The neutral arsenic vacancy in a sheet of GeAsSe (supercell of 24 atoms) was studied in PBE+D3(BJ) (remark: doubtful), where its work function φ equals 4.63 eV. The (110) surface of Fe3Co2Pt (P4/mmm) (5.9 Å film) was studied in r2SCAN, where its work function φ equals 4.90 eV. The (112̄0) facet of Si₂CGe (R3m) (6.9 Å thin film) was studied in PBEsol, where its work function φ equals 4.52 eV. The (112̄0) facet of TaNbN₂ (P6̄m2) (5.9 Å thin film) was studied in PBEsol, where its work function φ equals 4.26 eV. The (112̄0) facet of HfVN₂ (P6̄m2) (7.1 Å thin film) was studied in PBEsol, where its work function φ equals 2.92 eV. Measurements on C (P63/mmc) find a work function of 4.8 eV (film, 7 layers, Kelvin probe force microscopy in ultra-high vacuum). Within LDA, a sheet of C (R-3m) (2 layers) (remark: doubtful) is found to have a work function φ of 4.50 eV. Within LDA, the (001) facet of rutile CrO₂ (7.2 Å thin film) is found to have a work function φ of 6.23 eV. A (110) film of FeAl (about 8 Å thick) was studied in LDA, where its work function φ equals 4.61 eV. Within PBE, the (111) facet of AuBi₂ (Fm3̄m) (8.2 Å thin film) is found to have a work function φ of 3.99 eV. The (110) surface of CoAuZn2 (P4/mmm) (4.4 Å film) was studied in PBE, where its work function φ equals 4.50 eV. A freestanding sheet of TiSnSSe₃ (Pm) (3-layer slab) was studied in PBE+D3(BJ), where its work function φ equals 5.73 eV. The (010) surface of Pd4Au3Ag2In3 (Imm2) (6.3 Å film) was studied in r2SCAN, where its work function φ equals 4.41 eV. Within LDA, the (100) surface of Nb2W2Mo (C2/m) (6.5 Å film) is found to have a work function φ of 3.81 eV. Within PBE, the (010) facet of PtNiSi₂ (Pmc2₁) (17.6 Å thin film) is found to have a work function φ of 4.70 eV. Within PBE, a freestanding sheet of SnMoS₂Se₂ (Pm) (2-layer slab) is found to have a work function φ of 5.70 eV. Within LDA, the (010) surface of TiGeSi (Fdd2) (4.3 Å film) is found to have a work function φ of 4.39 eV. The (001) facet of MgAl₄ (C2/m) (6.2 Å thin film) was studied in PBEsol, where its work function φ equals 4.28 eV. The (010) facet of TaNbB₂ (Amm2) (4.9 Å thin film) was studied in PBEsol, where its work function φ equals 4.10 eV. The (100) facet of VMnSi₄ (C2/m) (15.1 Å thin film) was studied in LDA (remark: doubtful), where its work function φ equals 5.10 eV. The (110) facet of WAlAs (I4mm) (4.6 Å thin film) was studied in PBE, where its work function φ equals 4.12 eV. The (100) facet of HfZrAl₆ (I4mm) (6.0 Å thin film) was studied in PBE, where its work function φ equals 4.47 eV. The (100) facet of ThGaSi (I4̄m2) (6.2 Å thin film) was studied in r2SCAN, where its work function φ equals 3.77 eV. Within PBE+D3(BJ), a freestanding sheet of NbWO₄ (Cm) (1 ML) is found to have a work function φ of 7.18 eV. In experiments on GeO2 (rutile, P42/mnm), the work function is 5.5 eV. Within PBE+D3(BJ), the (001) surface of GeO2 (I41/amd) (6.8 Å film) is found to have a work function φ of 6.61 eV.